Simulation summary

InScO3 [R32] was studied in DFT (PBEsol), where its theoretical band-gap energy equals 2.67 eV.
Within r2SCAN+SOC, monoclinic TiTaAl<sub>2</sub> [C2/m, #12] (remark: doubtful: it includes the strain energy of another functional's geometry) is found to have a formation energy per atom of -0.38 eV per atom.
Within MACE-MPA-0 (machine-learned potential), tetragonal Ga<sub>2</sub>AlP<sub>2</sub>As [I-4m2, #119] is found to have a G<sub>Hill</sub> of 41.58 GPa, a Young's modulus (Voigt–Reuss–Hill average) of 106.7 GPa, an elastic modulus C<sub>11</sub> of 145.8 GPa, an elastic modulus C<sub>12</sub> of 35.98 GPa, an elastic modulus C<sub>13</sub> of 63.98 GPa and an elastic modulus C<sub>33</sub> of 119.6 GPa.
Within SevenNet-l3i5 (machine-learned potential), cubic RuCoAg<sub>2</sub> [Fm-3m, #225] is found to have a lowest q = 0 optical phonon frequency ν<sub>opt</sub> (minus sign if imaginary) of 55.16 cm⁻¹.
Within DFT (PBE), rhombohedral ZrNb<sub>5</sub>N<sub>6</sub> [R32, #155] (remark: doubtful: the average over energy may be far from the value at the Fermi level itself, and can even change the other way) is found to have a DOS near E<sub>F</sub> (about ±0.4 eV) of 0.289 states/eV per atom.
monoclinic Cs<sub>4</sub>As<sub>3</sub>Cl<sub>3</sub> [Cm, #8] (-2% (001) biaxial strain) was studied in PBE+D3, where its theoretical E<sub>g</sub>^dir equals 0.369 eV.
Within DFT (LDA), L12 Fe<sub>3</sub>Au is found to have a DOS near E<sub>F</sub> (about ±0.2 eV) of 0.968 states/eV per atom, a spin polarization around the Fermi energy of -68.13 % and a largest local magnetic moment (spin contribution) of 2.536 μ_B.
trigonal ordered Sn<sub>0.375</sub>Si<sub>0.125</sub>Ge<sub>0.5</sub> [P3m1, #156] (+2% [0001] uniaxial strain) was studied in r2SCAN+rVV10, where its DOS near E<sub>F</sub> (about ±0.2 eV) equals 0.172 states/eV per atom.
trigonal InGaPAs [P3m1, #156] (-0.8% (0001) biaxial strain) was studied in DFT (PBEsol), where its strain energy per atom equals 1.431 meV per atom and its average in-plane stress (tensile positive) equals -1.140 GPa.
orthorhombic LaYTe<sub>6</sub> [Amm2, #38] (-1% (001) biaxial strain) was studied in PBE+D3(BJ), where its maximum first-shell Te–neighbour separation r<sub>max</sub> equals 3.374 Å and its relative change in the (001) interplanar spacing equals 0.543 %.
Within DFT (PBEsol), trigonal InGa<sub>4</sub>BN<sub>6</sub> [P3m1, #156] is found to have a m<sub>e</sub>* of 0.20 mₑ.
A 2D sheet of TlI (isotropic in-plane strain of +1%) was studied in DFT (r2SCAN), where its electron affinity equals 2.33 eV.
Within DFT (PBE), trigonal SnZnO<sub>2</sub> [P3m1, #156] is found to have a formation energy per atom of -1.12 eV per atom.
Within DFT (r2SCAN), LiIn [Fd-3m] is found to have a volume per atom of 19.8 Å³/atom. Experiment gives LiIn (Fd-3m) a volume of 19.53 Å³/atom (diffraction).
Within DFT (PBEsol), trigonal ordered In<sub>0.5</sub>Ga<sub>0.5</sub>Sb [P3m1, #156] (remark: without LO-TO splitting) is found to have a highest optical phonon frequency at Γ of 205 cm⁻¹.
β-SnS was studied in DFT (LDA), where its formation energy per atom equals -0.62 eV per atom. When SnS (Pnma) is measured, the formation enthalpy is -0.518 eV/atom (298 K).
Within PET-MAD-S 1.6 (machine-learned potential), trigonal ordered Mo<sub>0.5</sub>W<sub>0.5</sub>C [P3m1, #156] is found to have a volume per atom of 12.7 Å³/atom.
Within DFT (PBEsol), orthorhombic Au<sub>4</sub>CuIn<sub>2</sub>Sn [Pmm2, #25] is found to have a volume per atom of 19.3 Å³/atom.
Within DFT (PBE), hexagonal CrB<sub>2</sub> [P6<sub>3</sub>/mmc, #194] (using the WB<sub>2</sub> cell parameters) is found to have a DOS near E<sub>F</sub> (about ±0.4 eV) of 0.551 states/eV per atom.
Cd3Mg4O7 [Imm2] (+0.5% uniaxial strain along [010]) was studied in mBJ, where its theoretical band-gap energy equals 2.97 eV.
SnGe2HfO8 [Cmm2] was studied in DFT (PBEsol), where its volume per atom equals 10.8 Å³/atom.
Within DFT (PBE), cubic Ni<sub>2</sub>AgSn [Fm-3m, #225] is found to have a ρ of 9.617 g/cm³, an average nearest-neighbor distance ⟨d<sub>NN</sub>⟩ of 2.682 Å, a lattice constant a of 6.193 Å and a mean distance between the silver site and the 8 closest atoms of 2.682 Å.
hexagonal PtSi [P6<sub>3</sub>mc, #186] was studied in DFT (LDA), where its DOS near E<sub>F</sub> (about ±0.2 eV) equals 0.317 states/eV per atom, its average Fermi velocity equals 9.290 10⁵ m/s and its relative energy vs. the Pnma polymorph equals 419.9 meV per atom.
Within SevenNet-0 (machine-learned potential), Na6SbBi [P-6m2] (remark: without LO-TO splitting) is found to have a highest optical phonon frequency at Γ of 153 cm⁻¹.